DFT results

ordered AlP₀.₅As₀.₅ (P3m1) by LDA => calculated direct band gap 1.858 eV
TlBiS₂ (R3m) by PBEsol => calculated direct band gap 0.424 eV; vs experiment: TlBiS2 (R-3m): band gap 0.4 eV
Ba2HfPtO6 (Fm-3m) by PBEsol => calculated direct band gap 1.710 eV
wolframite-type GaTaO₄, +2.4% biaxial strain in the (001) plane, other dimensions held by B3LYP => calculated direct band gap 5.421 eV, energy relative to the unstrained structure 17.47 meV atom⁻¹, average in-plane normal stress (+ tensile, − compressive) 10.06 GPa
Sc₃BiSeTe₅ (Cm), -1% biaxial strain in the (100) plane by r²SCAN+rVV10 => calculated direct band gap 0.941 eV
La₂SeO₅ (Aem2), at 4 GPa by HSE06 => calculated direct band gap 4.649 eV
NaAsTe₂ (R3m) by PBEsol+D3(BJ) => calculated direct band gap 1.180 eV
BiTeO (I4/mmm) by HSE06 (remark: doubtful) => calculated direct band gap 0.993 eV
PbHfO₃ (R3m), at 5 GPa by HSE06 => calculated direct band gap 4.080 eV; vs experiment: PbHfO3 (perovskite, Pbam) at ambient pressure: band gap 3.4 eV (optical measurement)
BeCN₂ (I4̄2d), at 6 GPa by evGW0@PBEsol => calculated direct band gap 7.011 eV
Cd₄Mg₂STe₅ (P3m1) by HSE06 => calculated direct band gap 1.702 eV, harmonic average of the effective mass of holes over crystal directions 0.327 m_0
PbCdSn₂Se₄ (C2/m), -1.5% biaxial strain in the (010) plane by HSE06 => calculated direct band gap 0.933 eV, energy relative to the unstrained structure 3.373 meV atom⁻¹, average in-plane normal stress (+ tensile, − compressive) -1.375 GPa